{"compound": "MgSnTi2", "space_group": "P4/mmm", "method": "DFT (PBEsol)", "average volume per atom [Å^3/atom]": 18.2}
{"compound": "La2InN", "space_group": "P63/mmc", "method": "PET-OMat-S (machine-learned potential)", "heat of formation [eV/atom]": -0.86}
{"compound": "SeSnTe", "space_group": "P-3m1", "system": "(0001) plane strained biaxially by -1.5%", "method": "DFT-LDA", "average volume per atom [Å^3/atom]": 26.1}
{"compound": "Al3In2P5", "space_group": "I-4m2", "system": "under 3 GPa", "method": "DFT (PBEsol)", "average volume per atom [Å^3/atom]": 21.5}
{"compound": "TiCo2Ga", "space_group": "Fm-3m", "system": "+3% biaxial strain in the (001) plane", "method": "DFT (PBEsol)", "average volume per atom [Å^3/atom]": 12.2, "experiment": "unstrained TiCo2Ga (Fm-3m): volume 12.47 Å³/atom (diffraction)"}
{"compound": "Ca2LiPSe", "space_group": "P4/mmm", "method": "DFT (PBEsol)", "hole effective mass m_h* harmonically averaged over directions [m0]": 0.307, "polycrystalline shear modulus in the Voigt-Reuss-Hill approximation [GPa]": 22.28, "polycrystalline Young's modulus (Hill) [GPa]": 56.37, "elastic stiffness constant C11 [GPa]": 113.2, "elastic stiffness constant C12 [GPa]": 18.28}
{"compound": "HfPtS6V", "space_group": "P3m1", "system": "lattice fixed to that of HfNbPtS6", "method": "PBEsol+SOC", "magnetic moment [μ_B/atom]": 0.11}
{"compound": "Ga5P4Sb", "space_group": "Imm2", "system": "(100) plane strained biaxially by +0.5%", "method": "r2SCAN meta-GGA", "lowest ω_opt(Γ) (< 0 if imaginary) [cm^-1]": 62.80}
{"compound": "NiOZr3", "space_group": "Cmcm", "system": "(001) plane strained biaxially by +2%", "method": "HSE06 hybrid DFT", "average volume per atom [Å^3/atom]": 16.3}
{"compound": "D019 Fe3Sn", "space_group": "P63/mmc", "system": "+1.2% biaxial strain in the (0001) plane", "method": "DFT (PBEsol)", "density of electronic states g(E) within roughly 0.2 eV on either side of the Fermi level [states/eV per atom]": 0.655, "degree of spin polarisation around E_F [%]": -0.99, "maximum atom-resolved spin moment [μ_B]": 2.275, "ΔE vs. the undeformed cell [meV per atom]": 2.575, "average in-plane stress (σ_xx + σ_yy)/2 (tensile > 0) [GPa]": 2.476, "experiment": "unstrained Fe3Sn (P63/mmc): ordered moment 2.27 μB (single crystal, for Fe, 2 K, SQUID saturation magnetisation per Fe)"}
{"compound": "Al3Co2Rh", "space_group": "P4/mmm", "method": "DFT (PBEsol)", "magnetic moment [μ_B/atom]": 0.03}
{"compound": "Ba3Ca3Se5S", "space_group": "Cm", "method": "HSE06 hybrid DFT", "heat of formation [eV/atom]": -2.22}
{"compound": "Co6Ga3NbTi2", "space_group": "Immm", "method": "DFT-LDA", "density of electronic states g(E) within roughly 0.4 eV on either side of the Fermi level [states/eV per atom]": 0.770, "degree of spin polarisation around E_F [%]": 14.84, "maximum atom-resolved spin moment [μ_B]": 0.589}
{"compound": "Ga3InP2Sb2", "space_group": "R3m", "method": "r2SCAN meta-GGA", "remark": "without LO-TO splitting", "highest-frequency Γ mode without LO–TO splitting [cm^-1]": 356}
{"compound": "MoTa4Ti", "space_group": "P-1", "method": "N12", "density of electronic states g(E) within roughly 0.4 eV on either side of the Fermi level [states/eV per atom]": 1.268}
{"compound": "Al2LaRu2", "space_group": "I4/mmm", "system": "lattice fixed to that of LaRu2Ga2", "method": "r²SCAN+SOC", "density of electronic states g(E) within roughly 0.2 eV on either side of the Fermi level [states/eV per atom]": 0.536}
{"compound": "Cu2NiO4Si", "space_group": "P2/m", "method": "evGW0@r²SCAN", "computed E_g [eV]": 2.82}
{"compound": "Ti2Ru4NiAl3", "space_group": "P4mm", "method": "DFT (PBEsol)", "heat of formation [eV/atom]": -0.70}
{"compound": "PdSr2Zn", "space_group": "R3m", "method": "DFT (PBEsol)", "density of electronic states g(E) within roughly 0.2 eV on either side of the Fermi level [states/eV per atom]": 0.611, "polycrystalline shear modulus in the Voigt-Reuss-Hill approximation [GPa]": 10.19, "polycrystalline Young's modulus (Hill) [GPa]": 27.02, "elastic stiffness constant C11 [GPa]": 58.29, "elastic stiffness constant C12 [GPa]": 31.76, "elastic stiffness constant C13 [GPa]": 11.83}
{"compound": "CaF6Pd", "space_group": "Fm-3m", "method": "HSE12s", "computed E_g [eV]": 5.20}
{"compound": "As2GeZn", "space_group": "R3m", "method": "r2SCAN meta-GGA", "remark": "metallic, and in good metals electrons carry most of the heat; the lattice part leaves out scattering by electrons, so may be too high", "lowest ω_opt(Γ) (< 0 if imaginary) [cm^-1]": 58.95, "mean phonon thermal conductivity κ_ph at a temperature of 300 K [W/m·K]": 14.85, "in-plane (⊥ c) lattice thermal conductivity at 300 K [W/m·K]": 16.79, "lattice thermal conductivity κ_L along c at 300 K [W/m·K]": 10.98, "average lattice thermal conductivity of the isotopically pure crystal at 300 K [W/m·K]": 15.29, "experiment": "As2GeZn (I-42d): thermal conductivity 10.5 W/(m K) (298 K), thermal conductivity 11 W/(m K) (300 K), thermal conductivity 0.11 W/(cm K), or 11 W/(m K) (300 K)"}
{"compound": "Ga5InSb7Tl", "space_group": "R3m", "method": "DFT (PBEsol)", "heat of formation [eV/atom]": -0.05}
{"compound": "CuInMn2S4", "space_group": "I-42m", "method": "PBEsol+SOC", "hole effective mass m_h* harmonically averaged over directions [m0]": 1.734, "maximum atom-resolved spin moment [μ_B]": 4.102, "maximum magnitude of the site-projected orbital moment [μ_B]": 0.003}
{"compound": "CGaNb2 MAX phase", "space_group": "P63/mmc", "method": "HISS", "density of electronic states g(E) within roughly 0.2 eV on either side of the Fermi level [states/eV per atom]": 0.341}